First-principles data

InAl2C (space group P6_3/mmc, No. 194) by HSE06 -> DOS within ~0.2 eV of E_F 0.116 states/eV per atom
titanium orthosilicate, slab model of the (010) surface, approximately 9 Å thick, indexed in the unit cell of the ordered structure by HISS -> electron affinity 4.89 eV
Ta2Nb5 (space group C2/m, No. 12), neutral V_Nb center (next to 5 Nb and 3 Ta), 28-atom simulation cell, Nb-rich chemical potentials by SevenNet-l3i5 (machine-learned potential) -> E_form 2.76 eV
GaAlSe3, Sn_Ga center in a sheet, on 1 of 6 sublattice sites by PBEsol -> electron affinity 5.36 eV
Rh2O3(II)-type ferric oxide by LDA -> magnetic moment 1.29 Bohr magnetons per atom; vs experimental value: Fe2O3 (γ, spinel with vacant octahedral sites, Fd-3m): saturation moment per atom 0.495 μB (per Fe8/3O4 formula unit)
Cs3Rb2AuBi2 (space group R-3m, No. 166), (10-10) surface plane, 9.1 Å thick film by r2SCAN+D4 -> surface energy per unit area 0.35 J m-2
TaMoSiC3 (space group Cm, No. 8) by PBEsol -> compression modulus 223 GPa
FeIr3Ag2Rh10 (space group Pmm2, No. 25), well-separated dopants by LDA (remark: doubtful) -> total spin moment per cell 3.496 μB
V4AlSe8 (space group F-43m), Sn substituting for V, 1 in 8 by PBEsol -> largest atomic spin magnetic moment 1.450 μB
In4Se3S, Cl substituting for Se (site 3 of 3) in a sheet, 1 in 12 by r2SCAN (remark: doubtful) -> energy of substitution 0.62 eV
zinc-blende scandium nitride by optB86b-vdW -> volume per atom 14.4 Å^3/atom; vs experimental value: ScN (Fm-3m): volume 10.94 Å³/atom (diffraction)
copper nitride (space group Pm-3m, No. 221), Cr_Cu center, 2.08% Cr-doped by LDA (remark: doubtful: the moment doesn't fit the electron count, so bands are partly filled on this k-mesh) -> total spin moment per cell 4.894 μB, largest atomic spin magnetic moment 4.079 μB
ScAu2Si (space group Cmcm, No. 63), (001) surface plane, 3.5 Å thick film by r2SCAN -> surface energy per unit area 1.66 J m-2
Rh2NiAl4 (space group R-3m, No. 166), (0001) surface plane, 6.7 Å thick film by PBEsol -> E_vac − E_F 4.26 eV
ZrMo2SiC4 (space group P3m1, No. 156), (11-20) surface plane, 5.1 Å thick film by HISS+SOC (remark: doubtful: it includes the strain energy of another functional's geometry) -> surface energy per unit area 2.19 J m-2
Y5Si3 (space group P6_3/mcm, No. 193), Ti_Y center (15-fold site), on 1 of 20 sublattice sites by vdW-DF-cx (remark: doubtful: it includes the strain energy of another functional's geometry) -> energy of substitution 1.21 eV
Y5Ge3 (space group Fmmm), neutral Ge vacancy (9-fold site), 32-atom cell by HSE06 -> DOS within ~0.4 eV of E_F 0.770 states/eV per atom
Sc3Au2CuZn3 (space group P-62m, No. 189), (10-10) surface plane, 18.2 Å thick film by LDA -> DOS within ~0.2 eV of E_F 0.790 states/eV per atom
La2PbTiO6 (space group R3), Cu substituting for Pb, 1 in 4 by HSE06 (remark: doubtful: it includes the strain energy of another functional's geometry) -> energy of substitution 0.79 eV
CuPt-ordered In0.5Ga0.5Sb, (11-20) surface plane, 8.9 Å thick film by LDA -> IP 4.74 eV
ScHf5N5 (space group P-1), As substituting for N (site 1 of 3), 1 in 15 by r2SCAN+SOC -> DOS within ~0.4 eV of E_F 0.308 states/eV per atom
CsPbInBrCl5 (space group P1, No. 1) by PBEsol -> formation energy -1.38 eV atom⁻¹
CaAgF3 (space group R3c), neutral Ag-on-Ca antisite, 30-atom cell by HSE06 -> theoretical maximum gap around the Fermi energy 2.033 eV, theoretical E_LUMO − E_HOMO 1.858 eV, total spin moment per cell 1 μB, largest atomic spin magnetic moment 0.647 μB
paraelectric SbSI (space group Pnma), neutral Cu interstitial, 24-atom cell, from the pure elements by rVV10 -> E_form 1.09 eV